Calculated properties

Formula; Space group; Case; lab value; Theory; Remark; Result
rhombohedral HfZr3S8; R-3m; two-dimensional (2D) nanosheet, 3 monolayers; -; rVV10; -; electron affinity 5.48 eV
rhombohedral In2Al5P2As5; R3m; point defect S_P (next to 1 Al and 3 In), S doping level: 12.5%; -; AM05; -; "computed widest gap near the Fermi level 0.740 eV; computed gap between filled and empty levels 0.000 eV"
hexagonal Ta2MoN3; P-62m; -; -; HSEsol; -; density of states within about 0.2 eV of the Fermi level 0.529 states/eV per atom
monoclinic TiRu6Al5; C2/m; point defect In_Al (site 1 of 3), 1 in every 15 substituted; -; r²SCAN; -; density of states within about 0.4 eV of the Fermi level 0.726 states/eV per atom
orthorhombic CaPbGeO4; Fdd2; -; -; BEEF-vdW; doubtful: the cell and its end members may not have kept one structure; energy of mixing from Ca2GeO4 and Pb2GeO4 in the Fddd structure -2.000 meV/atom
stannite CCdTS; I-42m; vanadium atom occupying a Sn lattice site, 1 in every 4 substituted; -; r²SCAN; -; substitution energy -1.26 eV
Ca4AsS2Cl; I4/mmm; Si substituting for As, 1 in 4; -; HSE06; doubtful; computed widest gap near the Fermi level 0.777 eV
hexagonal Ca3AsP2; P-62m; neutral point defect N_i, 36-site supercell; -; AM05; doubtful: the moment doesn't fit the electron count, so bands are partly filled on this k-mesh; computed gap between filled and empty levels 0.000 eV
tetragonal VIr3In2; P4/mmm; (101)-oriented surface, slab thickness = 11.2 Å; -; PBEsol; -; "mean distance to the nearest neighbour 2.610 Å; distance between the film's outermost nuclei 10.47 Å; shortest distance between two atoms 2.433 Å"
monoclinic CdZn4Te5; Cm; (010)-oriented surface, slab thickness = 6.5 Å; -; PBEsol; -; surface energy 0.33 J/m²
LuSc3Nb4Si4; I4mm; -; -; PBEsol; -; energy of formation -0.68 eV per atom
orthorhombic Pd3AuIn; Cmcm; -; -; LDA; -; density of states within about 0.2 eV of the Fermi level 0.454 states/eV per atom
tetragonal YTiIr2Al; I-4m2; -; -; r²SCAN; -; density of states within about 0.4 eV of the Fermi level 0.689 states/eV per atom
tetragonal Ta10Ge5Si; I422; -; -; HSE06; -; "density of states within about 0.4 eV of the Fermi level 0.323 states/eV per atom; shear modulus (Hill average) 129.7 GPa; Young's modulus (Hill average) 325.5 GPa; elastic constant C11 421.0 GPa; elastic constant C12 114.5 GPa; elastic constant C13 140.3 GPa"
triclinic Pb2HfTiO6; P-1; point defect N_O (site 6 of 6), 1 in every 24 substituted; -; CAM-B3LYP; -; "computed widest gap near the Fermi level 5.128 eV; computed gap between filled and empty levels 5.128 eV; net spin moment of the cell 1 μB; largest spin moment on one atom 0.560 μB"
Ti4AlN3; P63/mmc; -; band gap = 0 eV (a metal, no gap); LC-ωPBE; doubtful; "computed widest gap near the Fermi level 2.127 eV; computed gap between filled and empty levels 2.127 eV"
monoclinic Pt2Cu5; C2/c; (001)-oriented surface, slab thickness = 6.8 Å; -; r²SCAN; -; "mean distance to the nearest neighbour 2.504 Å; distance between the film's outermost nuclei 6.002 Å; shortest distance between two atoms 2.485 Å"
tetragonal LaOBiS2; -; -; band gap = 1.1 eV (layered BiS2-type, ceramic, 300 K, ultraviolet photoemission); mBEEF; -; computed band gap 1.00 eV
orthorhombic Pd3As2; Ibam; -; -; r²SCAN; -; density of states within about 0.2 eV of the Fermi level 0.373 states/eV per atom
beta-barium hexafluorozirconate; -; -; volume = 15.02 Å³/atom (293 K, diffraction); PET-MAD-S 1.6 (machine-learned potential); -; volume 15.0 Å³ per atom
monoclinic MgSnFeF6; C2; -; -; HSE06; -; largest spin moment on one atom 3.565 μB
tetragonal Fe6CoNi3; P4mm; -; -; r2SCAN+rVV10; -; "density of states within about 0.4 eV of the Fermi level 0.705 states/eV per atom; spin polarisation near the Fermi level -63.26 %; largest spin moment on one atom 2.953 μB"
zirconium triselenide (ZrSe3); -; two-dimensional (2D) nanosheet; -; PBEsol; -; density of states within about 0.4 eV of the Fermi level 0.137 states/eV per atom
hexagonal MgLaAg2; P63/mmc; -; -; PBEsol; -; density of states within about 0.2 eV of the Fermi level 0.850 states/eV per atom